First-principles data

According to PET-OMat-S (machine-learned potential), ordered MgS₀.₂Se₀.₈ (Immm) has a mean atomic volume of 20.3 Å³ per atom. According to LDA, ordered PbGe₀.₂₅Sn₀.₇₅ (Amm2) ((010) in-plane biaxial strain of -0.8%) has a mean atomic volume of 35.2 Å³ per atom. According to SevenNet-0 (machine-learned potential), TaLi₇O₆ (R3) ((11-20) in-plane biaxial strain of -1.5%) has a mean atomic volume of 9.4 Å³ per atom. At the WC level, wurtzite beryllium monoxide (P6₃mc) ((10-10) in-plane biaxial strain of -1%) shows a mean atomic volume of 6.8 Å³ per atom. In the lab, unstrained BeO (P63mc) shows a volume of 6.90 Å³/atom (diffraction). At the r²SCAN+D3(BJ)-ATM level, AuSrAs (Cmcm) shows a mean atomic volume of 24.4 Å³ per atom. According to MACE-MPA-0 (machine-learned potential), Co₃Sc₂LuC₆ (C2) has a mean atomic volume of 10.9 Å³ per atom. At the SOGGA11 level, RuNb (P4/nmm) shows a mean atomic volume of 16.0 Å³ per atom. As measured, RuNb (P4/mmm) has a volume of 15.21 Å³/atom (diffraction). At the GGA-PBEsol level, Sn₂TiWS₈ (C2/m) shows a mean atomic volume of 21.7 Å³ per atom. According to PET-OMat-S (machine-learned potential), Ag3SbO4 (P-43n) (-1% uniaxial strain along [110]) has a mean atomic volume of 16.0 Å³ per atom. At the PET-OMat-S+D3(BJ) (machine-learned potential) level, AlTe (R-3m) (-0.75% biaxial strain in the (0001) plane) shows a mean atomic volume of 30.3 Å³ per atom. According to PET-OMat-S (machine-learned potential), Ir₂Ti₂Ba (I4/mmm) has a mean atomic volume of 21.8 Å³ per atom. According to rVV10, BiMgSbF₈ (Cm) has a mean atomic volume of 14.4 Å³ per atom. According to PBEsol+D3(BJ), CsRbAu2Te2Se4 (C2) has a mean atomic volume of 28.6 Å³ per atom. At the MACE-MPA-0 (machine-learned potential) level, NiZr₄Ge (I422) shows a mean atomic volume of 19.5 Å³ per atom. According to PET-OMAD-S (machine-learned potential), InAgSr (Imm2) has a mean atomic volume of 26.6 Å³ per atom. According to SevenNet-0 (machine-learned potential), InRh₂Mg (R-3m) has a mean atomic volume of 16.1 Å³ per atom. According to MACE-MPA-0 (machine-learned potential), In₂Pd₃Au (Amm2) has a mean atomic volume of 17.6 Å³ per atom. According to GGA-PBEsol, ordered AlP₀.₄As₀.₆ (I-4m2) ((110) in-plane biaxial strain of +2%) has a mean atomic volume of 22.3 Å³ per atom. According to GGA-PBEsol, Cs2SnBrCl3I2 (Fmm2) (+3% biaxial strain in the (100) plane) has a mean atomic volume of 36.3 Å³ per atom. According to GGA-PBEsol, manganous oxide (Cmc2₁) ((001) in-plane biaxial strain of -2%) (remark: doubtful: it relaxed to a cell whose proportions differ from the given one's by over 8%) has a mean atomic volume of 11.7 Å³ per atom. Experimentally, unstrained MnO (Fm-3m) has a volume of 10.98 Å³/atom (diffraction). According to PET-OMAD-S+D3(BJ) (machine-learned potential), copper trifluoride (R-3c) has a mean atomic volume of 11.5 Å³ per atom. According to r²SCAN, chalcopyrite copper thiogallate (I-42d) ((001) in-plane biaxial strain of +0.75%) has a mean atomic volume of 18.7 Å³ per atom. In experiments on unstrained CuGaS2 (I-42d), the volume is 18.75 Å³/atom (diffraction). At the mBEEF level, Cd₄SSe₂Te (P-4m2) shows a mean atomic volume of 29.8 Å³ per atom. According to vdW-DF-cx, ordered LiI₀.₅Br₀.₅ (I-42d) has a mean atomic volume of 29.6 Å³ per atom. According to GGA-PBEsol, MnIr5 (Cmmm) has a mean atomic volume of 13.6 Å³ per atom. According to GGA-PBEsol, ilmenite-type zinc tin trioxide (R-3) has a mean atomic volume of 11.4 Å³ per atom. According to HSE06, Al₂GaInN₃P (Pm) has a mean atomic volume of 13.8 Å³ per atom. At the r²SCAN level, Nb₅Ge (Cmmm) shows a mean atomic volume of 17.5 Å³ per atom. According to LDA, NiZn2Al6 (P-62m) has a mean atomic volume of 14.6 Å³ per atom. At the HSE06 level, cadmium hafnate (Cmcm) shows a mean atomic volume of 12.3 Å³ per atom. According to GGA-PBEsol, Al₂CdZnAs₂O₂ (P2₁) has a mean atomic volume of 17.4 Å³ per atom. At the GGA-PBEsol level, AlTaY (P4/nmm) shows a mean atomic volume of 21.9 Å³ per atom.